Computed values

| Crystal | Space group | Case | measured | Theory | Remark | Result |
|---|---|---|---|---|---|---|
| MoSi2-type Au2Al | I4/mmm | - | Au2Al (phase not stated): band gap 0 eV (metallic, no gap) | vdW-DF-cx | - | calculated band gap 0.0 eV |
| wurtzite CdSe | P63mc | Sb substituting for Se, 12.5% Sb | - | r²SCAN | - | lattice parameter along the a axis 4.338 Å; c 7.255 Å; ⟨d_NN⟩ (dopant site, 4-fold coordination) 2.761 Å; change in average atomic volume 2.151 % |
| rutile GeO2 | - | (001) surface, 4.3 Å film | - | GGA-PBE | doubtful: it includes the strain energy of another functional's geometry | γ_surf 2.2 J/m^2 |
| NbSSe | R3m | sheet, 4 layers | - | DFT-LDA | - | average DOS within approximately ±0.2 eV of the Fermi level 0.893 states/eV per atom |
| trigonal SnPb2I6 | P-3m1 | S-on-I substitution (site 1 of 3), 1 in 24 | - | HSEsol | - | total spin magnetic moment of the cell 1 Bohr magnetons; largest local spin magnetic moment μ_spin 0.235 Bohr magnetons |
| monoclinic Sn4Au | C2/c | neutral O in an interstitial position, 30-atom cell | - | r²SCAN | - | largest displacement of a host atom 0.441 Å |
| monoclinic B3N2P | Cm | (010) surface, 8.0 Å film | - | MACE-MPA-0 (machine-learned potential) | doubtful | γ_surf 1.7 J/m^2 |
| orthorhombic GaInAsP | Pmc21 | (010) surface, 7.2 Å film | - | GGA-PBE | - | ⟨d_NN⟩ 2.498 Å; distance between the top and bottom atomic planes of the slab 5.221 Å; shortest interatomic distance 2.462 Å |
| InSb3Te6 | Pm | sheet, 2 layers | - | PBE+D3(BJ) | - | ⟨d_NN⟩ 2.991 Å; thickness excluding van der Waals radii 17.28 Å; average spacing between neighboring layers 9.944 Å |
| In2Ga2SSe3 | Cm | - | - | PBE+D3(BJ) | - | conduction-band effective mass 0.10 mₑ |
| Ge6S3Se2Te | P3m1 | neutral Se vacancy (site 1 of 2), 36-atom cell | - | GGA-PBEsol | - | mean outward displacement of first-shell atoms from the defect site -0.136 Å; largest displacement of a host atom 0.269 Å |
| orthorhombic GeS | - | sheet, 2 layers | GeS (Pnma): electron affinity 4.11 eV (photoemission ionisation energy minus band gap) | HSE | - | electron affinity (EA) 3.2 eV |
| BaSrTi2O6 | R3m | - | - | HSE | doubtful: it includes the strain energy of another functional's geometry | E_mix (ref. BaTiO3 and SrTiO3, both R3m) 10.63 meV per atom |
| rock-salt NaF | Fm-3m | Cd substituting for Na, 1 in 16 | - | vdW-DF2 | doubtful: a missing or small moment may come from starting with too little spin, or none | total spin magnetic moment of the cell 0.000 Bohr magnetons; largest local spin magnetic moment μ_spin 0.000 Bohr magnetons |
| TaW6 | Fmmm | (010) surface, 4.5 Å film | - | r²SCAN | - | γ_surf 3.3 J/m^2 |
| tetragonal RuTaN | P4/nmm | - | - | r²SCAN | doubtful: it includes the strain energy of another functional's geometry | formation energy from the elements -0.7 eV/atom |
| orthorhombic CuSrBaO3 | Imm2 | - | - | GGA-PBEsol | - | average DOS within approximately ±0.2 eV of the Fermi level 0.119 states/eV per atom |
| rhombohedral ZrHf2CN | R3m | (11-20) surface, 6.5 Å film | - | r²SCAN | - | electron work function 3.4 eV |
| monoclinic ordered Mg0.6Zn0.4O | C2/m | Al-on-Zn substitution, 1 in 6 | - | WC | - | calculated widest band gap in the vicinity of the Fermi level 2.613 eV; calculated ε(lowest unoccupied) − ε(highest occupied) 0.000 eV |
| 15R-ZnS | R3m | - | ZnS (phase not stated): formation enthalpy -1.068 eV/atom (298 K) | GGA-PBEsol | - | formation energy from the elements -0.8 eV/atom |
| hexagonal ZrN | P63/mmc | - | ZrN (Fm-3m): volume 11.99 Å³/atom (diffraction) | GGA-PBEsol | - | atomic volume 12 A^3/atom |
| orthorhombic GaPd2Sb | Pmn21 | - | - | GGA-PBEsol | - | atomic volume 17 A^3/atom |
| monoclinic GeP | C2/m | sheet, 1 layer | - | PBE+D3(BJ) | doubtful: the result may owe much to the strain of another method's geometry | directionally averaged hole effective mass (harmonic mean) 0.400 mₑ |
| alpha-GeTe | - | (11-20) surface, 10.4 Å film | - | RPBE | doubtful: it includes the strain energy of another functional's geometry | γ_surf 0.2 J/m^2 |